PBEsol predicts that Sc2TaVAl2As2 (Pm) (at 1.5 GPa) has a cell parameter a of 5.202 Å, a b-axis length of 3.748 Å, a cell parameter along the c axis of 6.757 Å, a theoretical density of 6.625 g/cm³, an average nearest-neighbour interatomic distance of 2.573 Å and a shortest V–neighbor distance in the first coordination shell of 2.605 Å.
r2SCAN gives Ni2Ge (P63/mmc) (at 10 GPa) a cell parameter a of 3.928 Å, a cell parameter along the c axis of 4.940 Å, a theoretical density of 9.562 g/cm³, an average nearest-neighbour interatomic distance of 2.335 Å, a shortest Ni–neighbor distance in the first coordination shell of 2.268 Å and a maximum first-shell Ni–neighbour separation r_max of 2.582 Å. When Ni2Ge (NiAs type, P63/mmc) at ambient pressure is measured, a = 3.95, c = 5.04 Å (composition may deviate from nominal).
PBEsol gives Sr2HfTiO6 (P4/mmm) a cell parameter a of 5.640 Å, a cell parameter along the c axis of 4.019 Å, a theoretical density of 6.464 g/cm³, an average nearest-neighbour interatomic distance of 2.137 Å, a shortest O–neighbor distance in the first coordination shell of 1.941 Å and a maximum first-shell O–neighbour separation r_max of 2.047 Å.
PBEsol gives Fe5Ni3 (C2) (uniaxial [010] strain of -3%) a cell parameter a of 4.920 Å, a b-axis length of 14.26 Å, a cell parameter along the c axis of 2.465 Å, a theoretical density of 8.741 g/cm³, an average nearest-neighbour interatomic distance of 2.444 Å and a shortest Fe–neighbor distance in the first coordination shell of 2.422 Å.
PBEsol predicts that AsNbO4 (Pna2_1) has a cell parameter a of 5.440 Å, a b-axis length of 4.899 Å, a cell parameter along the c axis of 11.81 Å, a theoretical density of 4.890 g/cm³, an average nearest-neighbour interatomic distance of 1.856 Å and a shortest Nb–neighbor distance in the first coordination shell of 1.843 Å.
r2SCAN predicts that Sr2ZrNbO6 (P4/mmm) (at p = 4 GPa) has a cell parameter a of 4.064 Å, a cell parameter along the c axis of 8.142 Å, a theoretical density of 5.625 g/cm³, an average nearest-neighbour interatomic distance of 2.187 Å, a shortest O–neighbor distance in the first coordination shell of 1.995 Å and a maximum first-shell O–neighbour separation r_max of 2.076 Å.
r2SCAN gives TaHfW2N4 (Pmm2) (Pmm2 order with 67% unlike pairs) a cell parameter a of 2.939 Å, a b-axis length of 5.752 Å, a cell parameter along the c axis of 5.060 Å, a theoretical density of 15.21 g/cm³ and an average nearest-neighbour interatomic distance of 2.201 Å.
PBE predicts that W2MoSi6 (Fmmm) (uniaxial [010] strain of +1.6%) has a cell parameter a of 4.548 Å, a b-axis length of 7.995 Å, a cell parameter along the c axis of 13.65 Å, a theoretical density of 8.458 g/cm³, an average nearest-neighbour interatomic distance of 2.627 Å and a shortest Si–neighbor distance in the first coordination shell of 2.626 Å.
PBE predicts that SnSi2CGe2 (P3m1) has a cell parameter a of 3.784 Å, a cell parameter along the c axis of 9.725 Å, a theoretical density of 4.574 g/cm³ and an average nearest-neighbour interatomic distance of 2.296 Å.
PBE predicts that WHfO4 (P-42_1m) has a cell parameter a of 4.928 Å, a cell parameter along the c axis of 6.007 Å, a theoretical density of 9.707 g/cm³ and an average nearest-neighbour interatomic distance of 2.007 Å.
PBE predicts that SrPbZr2O6 (Pmm2) (-0.8% biaxial strain in the (010) plane) has a cell parameter a of 4.113 Å, a b-axis length of 8.373 Å, a cell parameter along the c axis of 4.230 Å, a theoretical density of 6.535 g/cm³, an average nearest-neighbour interatomic distance of 2.154 Å and a shortest O–neighbor distance in the first coordination shell of 1.990 Å.
PBE predicts that Sc6AlN7 (C2/m) has a cell parameter a of 9.957 Å, a b-axis length of 4.480 Å, a cell parameter along the c axis of 7.042 Å, a theoretical density of 4.216 g/cm³, an average nearest-neighbour interatomic distance of 2.191 Å and a lattice angle β of the conventional cell of 98.15 °.
PBEsol predicts that YAgOSe (R3m) (at p = 16 GPa) has a cell parameter a of 3.741 Å, a cell parameter along the c axis of 15.46 Å, a theoretical density of 7.755 g/cm³, an average nearest-neighbour interatomic distance of 2.372 Å, a shortest Y–neighbor distance in the first coordination shell of 2.231 Å and a maximum first-shell Y–neighbour separation r_max of 2.231 Å.
PBEsol predicts that B2 iron monoaluminide has a cell parameter a of 2.846 Å, a theoretical density of 5.966 g/cm³, an average nearest-neighbour interatomic distance of 2.465 Å, a shortest Al–neighbor distance in the first coordination shell of 2.465 Å and a maximum first-shell Al–neighbour separation r_max of 2.465 Å. When it is measured, a = 2.895 Å (cubic, cP2) and the density is 5.6 g/cm³.
PBEsol gives Ba2CoSe2O6Cl2 (Pnnm) (uniaxial [010] strain of -1.5%) a cell parameter a of 6.814 Å, a b-axis length of 12.31 Å, a cell parameter along the c axis of 5.361 Å, a theoretical density of 4.861 g/cm³, an average nearest-neighbour interatomic distance of 2.016 Å and a shortest Co–neighbor distance in the first coordination shell of 2.035 Å. Measurements on Ba2CoSe2O6Cl2 (Pnnm) find a = 6.763, b = 12.645, c = 5.387 Å (293 K, diffraction, on the paper's own axes).
PBEsol gives Ga3As2Sb (Imm2) a cell parameter a of 4.130 Å, a b-axis length of 12.37 Å, a cell parameter along the c axis of 5.819 Å, a theoretical density of 5.372 g/cm³, an average nearest-neighbour interatomic distance of 2.490 Å and a shortest Sb–neighbor distance in the first coordination shell of 2.605 Å.
PBE predicts that zincblende zinc telluride (biaxially strained by +2% in the (111) plane) has a cell parameter a of 6.241 Å, a theoretical density of 5.277 g/cm³, an average nearest-neighbour interatomic distance of 2.679 Å, a shortest Zn–neighbor distance in the first coordination shell of 2.679 Å, a maximum first-shell Zn–neighbour separation r_max of 2.710 Å and a strain component in the direction normal to (111) of -1.108 %. Measurements on unstrained ZnTe (F-43m) find a = 6.101 Å (powder, X-ray diffraction). Measurements on unstrained ZnTe (zincblende, F-43m) find a density of 5.636 g/cm³.
r2SCAN predicts that PtCuAl4 (Cmmm) (at p = 6 GPa) has a cell parameter a of 5.652 Å, a b-axis length of 8.241 Å, a cell parameter along the c axis of 4.116 Å, a theoretical density of 6.350 g/cm³, an average nearest-neighbour interatomic distance of 2.483 Å and a shortest Pt–neighbor distance in the first coordination shell of 2.498 Å.
r2SCAN predicts that VW2MoSi8 (P2/m) has a cell parameter a of 4.505 Å, a b-axis length of 4.508 Å, a cell parameter along the c axis of 7.811 Å, a theoretical density of 7.738 g/cm³, an average nearest-neighbour interatomic distance of 2.565 Å and a lattice angle β of the conventional cell of 90.07 °.
r2SCAN predicts that SrAl2ZrO6 (P4/mmm) has a cell parameter a of 3.684 Å, a cell parameter along the c axis of 7.377 Å, a theoretical density of 5.453 g/cm³ and an average nearest-neighbour interatomic distance of 1.979 Å.
PBEsol gives BaCrSb2 (I4/mmm) (at p = 4.5 GPa) a cell parameter a of 4.209 Å, a cell parameter along the c axis of 23.89 Å, a theoretical density of 6.795 g/cm³, an average nearest-neighbour interatomic distance of 2.916 Å, a shortest Ba–neighbor distance in the first coordination shell of 3.378 Å and a maximum first-shell Ba–neighbour separation r_max of 4.209 Å.
PBE predicts that Ta3Al5 (Pmmm) (+1% biaxial strain in the (001) plane) has a cell parameter a of 3.915 Å, a b-axis length of 4.118 Å, a cell parameter along the c axis of 8.232 Å, a theoretical density of 8.480 g/cm³, an average nearest-neighbour interatomic distance of 2.782 Å and a shortest Al–neighbor distance in the first coordination shell of 2.744 Å.
r2SCAN predicts that D023 HfAl3 (I4/mmm) has a cell parameter a of 3.973 Å, a cell parameter along the c axis of 17.05 Å, a theoretical density of 6.401 g/cm³, an average nearest-neighbour interatomic distance of 2.810 Å, a shortest Hf–neighbor distance in the first coordination shell of 2.811 Å and a maximum first-shell Hf–neighbour separation r_max of 2.983 Å. Experimentally, it has a = 3.989, c = 17.156 Å (ZrAl3 type) and a density of 6.31 g/cm³ (X-ray).
PBE gives W2MoO9 (Cmmm) (+1.6% uniaxial strain along [001]) a cell parameter a of 7.451 Å, a b-axis length of 12.88 Å, a cell parameter along the c axis of 3.891 Å, a theoretical density of 5.406 g/cm³, an average nearest-neighbour interatomic distance of 1.922 Å and a shortest Mo–neighbor distance in the first coordination shell of 1.910 Å.